- Ga2N5Sc3 [C2/m, #12]: PET-OMAD-S+D3(BJ) (machine-learned potential) heat of formation -1.42 eV atom⁻¹
- O2Si [I4/mmm, #139]: r²SCAN heat of formation -3.04 eV atom⁻¹; vs observed: O2Si (alpha, P3121): formation enthalpy = -910.94 kJ/mol (298 K)
- Pt2SSe3 [P3m1, #156]: r²SCAN (remark: doubtful: it includes the strain energy of another functional's geometry) heat of formation -0.41 eV atom⁻¹
- Al2AsGa2P3 [R3m, #160]: MACE-MPA-0 (machine-learned potential) heat of formation -0.50 eV atom⁻¹
- CuNaO [I4/mmm, #139]: PBEsol heat of formation -1.00 eV atom⁻¹
- LaO6RbSi2 [P4/mmm, #123]: MACE-MPA-0 (machine-learned potential) heat of formation -2.64 eV atom⁻¹
- GaInTe2 [P-6m2, #187]: SevenNet-l3i5+D3(BJ) (machine-learned potential) heat of formation -0.29 eV atom⁻¹
- YAlSi2O7 [C2]: r²SCAN heat of formation -3.30 eV atom⁻¹
- B3Co2Mo [Pmc21, #26]: PBE heat of formation 0.05 eV atom⁻¹
- Pb2ZrTaO6 [P4/mmm]: PBE heat of formation -2.38 eV atom⁻¹
- SnNiTe2 [R-3m]: PBEsol heat of formation -0.15 eV atom⁻¹
- In2ClI [P4/mmm]: PBE heat of formation -0.66 eV atom⁻¹
- Hf3N5Ti2 [Immm, #71]: PW91 (remark: doubtful: it includes the strain energy of another functional's geometry) heat of formation -1.77 eV atom⁻¹
- MnPtAgAl [F-43m]: r²SCAN+rVV10 (remark: doubtful: it includes the strain energy of another functional's geometry) heat of formation -0.52 eV atom⁻¹
- Mg2O5Zn3 [Imm2, #44]: SevenNet-0 (machine-learned potential) heat of formation -1.94 eV atom⁻¹
- SnSiGe2 [R3m]: LAK (remark: doubtful: it includes the strain energy of another functional's geometry) heat of formation 0.13 eV atom⁻¹
- Pb2S3Sn2Te, atomically thin sheet: PET-MAD-S 1.6 (machine-learned potential) (remark: doubtful: it includes the strain energy of another functional's geometry) heat of formation -0.48 eV atom⁻¹
- GaInPSb [R3m, #160]: r²SCAN heat of formation -0.31 eV atom⁻¹
- Bi2SeTe2 [Cm, #8]: PET-OMat-S (machine-learned potential) (remark: doubtful: it includes the strain energy of another functional's geometry) heat of formation -0.18 eV atom⁻¹; vs observed: Bi2SeTe2 (R-3m): formation enthalpy = -101.6 kJ/mol (powder, 298 K, EMF of concentration cells)
- NbO8Ti2W [Cm, #8]: r²SCAN heat of formation -2.84 eV atom⁻¹
- GeSe4Sr3 [Pm-3m, #221]: PET-MAD-S 1.6 (machine-learned potential) heat of formation -1.79 eV atom⁻¹
- GePdPt7Si7 [Pm, #6]: r²SCAN heat of formation -0.65 eV atom⁻¹
- Mg3Zn5O8 [P3m1], P3m1 order with 12% unlike pairs: PBE (remark: doubtful: it includes the strain energy of another functional's geometry) heat of formation -1.83 eV atom⁻¹
- NaInOS [Pmm2]: MACE-MPA-0 (machine-learned potential) heat of formation -1.17 eV atom⁻¹
- Br6Cs2PbSn [P4/mmm, #123]: PBE heat of formation -1.36 eV atom⁻¹
- Au4Pt [Im-3m, #229]: SevenNet-0 (machine-learned potential) heat of formation 0.33 eV atom⁻¹
- C3MoNb5P3 [P3m1, #156]: PBE heat of formation -0.54 eV atom⁻¹
- VWN2 [Pmm2]: PBE (remark: doubtful: it includes the strain energy of another functional's geometry) heat of formation -0.66 eV atom⁻¹
- pyrochlore Lu2Mn2O7: PBE+U heat of formation -2.94 eV atom⁻¹
- Co5Mn3 [Im-3m, #229]: PBEsol heat of formation 0.06 eV atom⁻¹
- InKO6TaY [P4mm, #99]: MACE-MPA-0+D3(BJ) (machine-learned potential) heat of formation -2.70 eV atom⁻¹
- pyrochlore Bi2O7Os2: AM05 (remark: doubtful: it includes the strain energy of another functional's geometry) heat of formation -1.02 eV atom⁻¹